Computed values

1. hexagonal LaYCl6 in P-6, no. 174, neutral hydrogen interstitial defect, 24 atoms per supercell, pure elements as reference: AM05 (remark: doubtful: it includes the strain energy of another functional's geometry) formation energy 2.63 eV
2. Zn2PBr in R3m: DFT (r2SCAN) (remark: doubtful: the gap is so narrow that the bands may be inverted) mean electron effective mass 0.19 electron masses
3. MgY in P-6m2, neutral C interstitial, 24-atom cell, Mg-rich: DFT (r2SCAN) (remark: doubtful: the cells may differ in a second way, such as a distortion that only some of them made, so their differences needn't come from the stated change) formation energy -0.88 eV
4. alpha-Pt2Si: DFT (PBEsol) formation energy -0.75 eV per atom [measured: formation enthalpy -190 kJ/mol (298.15 K, calorimetry)]
5. Ba3Al2Si2 in Immm, (100) surface, 8.5 Å film: r²SCAN+rVV10 work function 2.78 eV
6. rhombohedral TiHfCN in R3m, no. 160, neutral carbon antisite on the nitrogen site, 28 atoms per supercell, pure elements as reference: DFT (PBEsol) formation energy 2.04 eV
7. CrO2, (100)-oriented film, ca. 9 Å thick, outermost oxygen exchanged for selenium: DFT (PBEsol) density of states within about 0.2 eV of the Fermi level 0.418 states/eV per atom, spin polarisation near the Fermi level 71.78 %, largest spin moment on one atom 2.415 μB
8. Tl2O in R-3m, sheet, 4 layers: DFT (r2SCAN) hole mass (harmonic mean over directions) 0.272 m_e
9. Ca3Ag3SbP2 in P-62m: r²SCAN+D3(BJ) formation energy -0.85 eV per atom
10. ordered W0.25Mo0.75Se0.5Te1.5, 2D slab: DFT (r2SCAN) (remark: doubtful) work function 5.08 eV
11. Be in P63/mmc, (11-20) surface, 10.2 Å film: DFT (PBE) work function 4.00 eV [measured: Be (P63/mmc): work function 4.98 eV]
12. hexagonal Li3As in P6/mmm, no. 191, neutral lithium vacancy (6-fold site), 32-atom simulation cell: PBE+D3(BJ) (remark: doubtful: the moment doesn't fit the electron count, so bands are partly filled on this k-mesh) net spin moment of the cell 0.528 μB, largest spin moment on one atom 0.051 μB
13. rhombohedral InSbSeTe2 in R3m, no. 160, bismuth on the selenium site, doped with 25% bismuth: PBE+D3(BJ) lattice constant a 4.274 Å, lattice constant c 27.79 Å, mean distance from the doped site to its 3 nearest neighbours 2.978 Å, change in volume per atom 1.169 %
14. monoclinic MnFe6 in C2/m, no. 12: DFT (PBEsol) net magnetic moment 2.01 μB per atom
15. orthorhombic YCrO3(001) surface, film thickness 10.4 Å: DFT (PBEsol) (remark: not the ground state) mean distance to the nearest neighbour 1.996 Å, distance between the film's outermost nuclei 9.446 Å, shortest distance between two atoms 1.885 Å
16. cubic HfCr3N4 in Pm-3m, no. 221: DFT (PBEsol) (remark: not the ground state) spin polarisation near the Fermi level 46.32 %, largest spin moment on one atom 2.369 μB
17. rhombohedral GaAlO3 in R3c, no. 161: SevenNet-l3i5 (machine-learned potential) volume 9.4 Å³ per atom
18. c-BN: SevenNet-0 (machine-learned potential) volume 5.9 Å³ per atom [measured: volume 5.91 Å³/atom (diffraction)]
19. monoclinic In2AlAs3 in Cm, no. 8: B3LYP calculated band gap 1.52 eV
20. trigonal NiAuSn2(11-20) surface in P-3m1, no. 164, film thickness 6.3 Å: PET-OMat-S (machine-learned potential) surface energy 0.80 J/m²
21. trigonal NiZnSn2 in P-3m1, no. 164, silver on the zinc site, -2% equibiaxial strain parallel to (0001), Ag doping level 25%: DFT (PBEsol) density of states within about 0.4 eV of the Fermi level 0.404 states/eV per atom
22. MnP-type NiSi in Pnma, (001) surface, 5.5 Å film: optB88-vdW (remark: doubtful: it includes the strain energy of another functional's geometry) surface energy 1.99 J/m²
23. tetragonal Sc2CN in P4/mmm, no. 123: PET-MAD-S 1.6 (machine-learned potential) formation energy -1.25 eV per atom
24. Zr3CN2 in P-3m1, (10-10) surface, 5.6 Å film: DFT-LDA density of states within about 0.2 eV of the Fermi level 0.513 states/eV per atom
25. monoclinic ScTaGa2Si2(100) surface in C2, no. 5, film thickness 4.5 Å: PET-OMAD-S (machine-learned potential) surface energy 1.33 J/m²
26. cubic Lu2MnS4 in Fd-3m, no. 227, neutral carbon interstitial defect, 28 atoms per supercell, pure elements as reference: DFT (PBE) (remark: doubtful: it includes the strain energy of another functional's geometry) formation energy 3.94 eV
27. monoclinic GaAl5P5As in Cm, no. 8, sulfur on the phosphorus site (site 1 of 5), doped with 10% sulfur: DFT (PBE) lattice constant a 17.09 Å, lattice constant b 3.911 Å, lattice constant c 7.807 Å, mean distance from the doped site to its 4 nearest neighbours 2.448 Å, change in volume per atom -0.639 %
28. rhombohedral ordered ZnS0.5Se0.5(11-20) surface in R3m, no. 160, film thickness 7.8 Å: DFT (PBE) calculated band gap 2.37 eV
29. tetragonal In3Sn in I4/mmm, no. 139: DFT (PBEsol) highest zone-centre vibration of the computed cell 110.3 cm⁻¹
30. rhombohedral Hf8C5 in R-3m, no. 166: SevenNet-l3i5 (machine-learned potential) formation energy -0.82 eV per atom
31. wurtzite AlAs(11-20) surface, film thickness 12.0 Å: PBE0@PBE ionization potential 6.17 eV [measured: AlAs (F-43m): ionisation energy 6 eV]
32. tetragonal Mg2AgAu in P4/mmm, no. 123: SevenNet-l3i5 (machine-learned potential) shear modulus (Hill average) 11.29 GPa, Young's modulus (Hill average) 32.18 GPa